Calculated properties

Cu2CdSnSeSTe2 (Cm) by PBEsol => formation energy -0.3 eV per atom
rhombohedral InAl4N5 (R-3m), -0.8% equibiaxial strain in (0001) by PBEsol => calculated smallest direct gap 3.236 eV; vs expt.: Al0.8In0.2N (alloy, P63mc): band gap = 4.44 eV (film, in the basal plane, 300 K, spectroscopic ellipsometry)
InGa3Sb4 (I-42m) by mBEEF => volume 30 Å³ per atom
CsLaSeTe (R3m) by PET-OMAD-S (machine-learned potential) (remark: without LO-TO splitting) => highest zone-center phonon 138 cm⁻¹
CaH4Se2Br2 (C2/m) by vdW-DF-cx (remark: without LO-TO splitting) => highest zone-center phonon 2184 cm⁻¹
CuAgZnSnS4 (I-4) by LDA (remark: doubtful: it includes the strain energy of another functional's geometry) => energy of mixing from Cu2ZnSnS4 and Ag2ZnSnS4 in the I-42m structure 0.374 meV/atom
tetragonal AgCuAl4 (P4/mmm) by LDA => volume 17 Å³ per atom
tetragonal NiCu4 (I4/m) by r²SCAN+rVV10 => density of states within about 0.2 eV of the Fermi level 0.405 states/eV per atom
monoclinic GaAl3SeTe5 (Pm), with the lattice vectors of GaSb3SeTe5 by MN12-SX => calculated band gap 0.8 eV
tetragonal MoPt2Ag (P4/mmm) by HSE12s => lowest optical phonon at the zone centre (negative if imaginary) 89.21 cm⁻¹
monoclinic MgVO2 (C2/m), +2% uniaxial strain parallel to [100] by MGGAC => magnetic moment 0.0 μB per atom
orthorhombic CoAu5 (Cmmm) by PBEsol+SOC (remark: not the ground state) => density of states within about 0.2 eV of the Fermi level 0.840 states/eV per atom, largest spin moment on one atom 1.845 μB, largest orbital moment on one atom, in size 0.091 μB
trigonal MgCd3Zn2S6 (P3m1) by HSE06 (remark: doubtful: it includes the strain energy of another functional's geometry) => formation energy -0.9 eV per atom
trigonal Sn3Ge2Si (P3m1) by PET-OMat-S (machine-learned potential) => formation energy 0.1 eV per atom
monoclinic RbLiCd3O4 (Cm) by PBEsol (remark: doubtful) => mean electronic relative permittivity 5.224, long-wavelength refractive index (mean over directions) 2.286
tetragonal Mg4Nb2Pd3Au3 (I4/mmm) by r2SCAN => volume 17 Å³ per atom